HSE06@PBE run on HfZrO4 (space group P21/m), (010) surface, 3.6 Å film finished: calculated lowest direct bandgap = 5.495 eV
LDA run on Zn5Se4Te (space group R3m) finished: lattice constant a = 4.007 angstrom, cell length c = 49.06 angstrom
PBE run on Ni2CuSn (space group Cmcm), (001) surface, 8.6 Å film finished: average distance from each atom to its closest neighbor = 2.562 angstrom, slab thickness between the outermost nuclei = 6.914 angstrom, minimum atomic pair distance r_min = 2.520 angstrom
LDA (VWN) run on Ge2SeTe (space group P21/m) finished: calculated lowest direct bandgap = 0.332 eV
PBE+D3(BJ) run on MoS2Se2W (space group Cm, monoclinic), 2D slab, 2-layer (remark: doubtful) finished: VBM depth below vacuum = 5.1 eV
LDA run on SnSi4C5 (space group P3m1), P substituting for C (site 3 of 5), 1 in 20 finished: lattice constant a = 3.193 angstrom, cell length c = 13.09 angstrom, average bond length at the dopant site (4 nearest neighbors) = 2.181 angstrom, lattice volume change on a per-atom basis = 2.772 %
PBEsol run on NbC (space group Immm) finished: cell volume per atom = 11 Å³/atom; vs measured: NbC (Fm-3m): volume = 11.16 Å³/atom (diffraction)
HSE06 run on B20 GeRu (space group P213, cubic) (remark: doubtful: the step to a band edge, which was taken from another method's bands, may not hold here) finished: calculated energy band gap = 0.6 eV; vs measured: band gap = 0.15 eV (B20 cubic, ceramic, electrical resistivity)
PET-OMAD-S (machine-learned potential) run on Zr2SeTe3 (space group P3m1), neutral Te vacancy (site 1 of 3), 24-atom cell, from the pure elements (remark: doubtful: it includes the strain energy of another functional's geometry) finished: formation energy E_f = 1.8 eV
PBE run on FeB-type SiTi finished: mean density of states in a window of roughly ±0.2 eV centred on E_F = 0.296 states/eV per atom
LDA run on Mn (space group P4132, cubic), (0 0 1) facet, film thickness 5.9 Å (remark: doubtful) finished: mean density of states in a window of roughly ±0.2 eV centred on E_F = 1.543 states/eV per atom
PBEsol run on Sc2GaAlO6 (space group R3), neutral Ga-on-Sc antisite (site 1 of 2), 40-atom cell finished: average displacement of first-nearest-neighbor atoms away from the defect site = -0.063 angstrom, maximum displacement of a host atom from its unrelaxed position = 0.107 angstrom
HSE06 run on Ge3Si2Sn (space group P1, triclinic) finished: calculated energy band gap = 0.7 eV
PET-OMat-S (machine-learned potential) run on zinc-blende GaN finished: ΔE_f = -0.5 eV atom⁻¹; vs measured: GaN (P63mc): formation enthalpy = -37.7 kcal/mol, or -0.817 eV/atom (standard heat of formation extracted from N2 equilibrium pressure curve, equilibrium N2 pressure)
LDA run on monoclinic AlGaO3, (1 0 0) facet, film thickness 17.3 Å finished: VBM depth below vacuum = 7.1 eV
PBE run on SiO2 (space group P21), (100) surface, 13.1 Å film finished: calculated energy band gap = 1.8 eV; vs measured: bulk SiO2 (amorphous, fused silica): band gap = 9.0 eV (298 K)
r2SCAN run on BFeNi (space group Ima2, orthorhombic) finished: mean density of states in a window of roughly ±0.4 eV centred on E_F = 0.543 states/eV per atom, spin polarisation in the vicinity of the Fermi level = -54.31 %, maximum local spin moment = 2.386 μ_B
PBEsol run on TaN (space group P-62m), (10-10) surface, 15.0 Å film finished: mean density of states in a window of roughly ±0.2 eV centred on E_F = 0.363 states/eV per atom
PBE+D3(BJ) run on HfSe2 (space group P63/mmc) (remark: doubtful) finished: mean density of states in a window of roughly ±0.2 eV centred on E_F = 0.160 states/eV per atom
MS2 run on alpha-N4Si3 (space group P31c, trigonal), substitutional Ga impurity at the Si site (Ga_Si) (site 1 of 2), substituted fraction x = 1/12 (remark: doubtful: the moment doesn't fit the electron count, so bands are partly filled on this k-mesh) finished: net spin magnetic moment per cell = 0.500 μ_B, maximum local spin moment = 0.179 μ_B
rev-vdW-DF2 run on MnO4V (space group Cmmm, orthorhombic), (1 0 0) facet, film thickness 12.6 Å finished: mean density of states in a window of roughly ±0.2 eV centred on E_F = 0.501 states/eV per atom, spin polarisation in the vicinity of the Fermi level = -41.38 %, maximum local spin moment = 2.587 μ_B
PBEsol run on FeCoNi (space group I4mm) finished: cell volume per atom = 11 Å³/atom
PBE+D3(BJ) run on Ga2SeS (space group P3m1), neutral S vacancy (site 1 of 4), 48-atom cell finished: average displacement of first-nearest-neighbor atoms away from the defect site = -0.292 angstrom, maximum displacement of a host atom from its unrelaxed position = 0.292 angstrom
r2SCAN run on SSeSn (space group Imma, orthorhombic), neutral Se-on-S antisite (Se_S), simulation box of 24 atoms finished: calculated widest gap in the density of states around E_F = 0.703 eV, calculated energy gap between occupied and unoccupied states = 0.703 eV; vs measured: SSeSn (alloy, P-3m1): band gap = 1.59 eV (nanostructure, diffuse reflectance)